Crystal  Symmetry  Functional  Remark  Formation energy [eV/atom]  experiment
NiIr2FeTi4  R-3m, No. 166  RPBE  doubtful: it includes the strain energy of another functional's geometry  -0.61  -
LaOF  F-43m  BLYP  -  -4.06  LaOF (R-3m): formation enthalpy = -1211 kJ/mol (powder, 298 K, oxide melt drop solution calorimetry)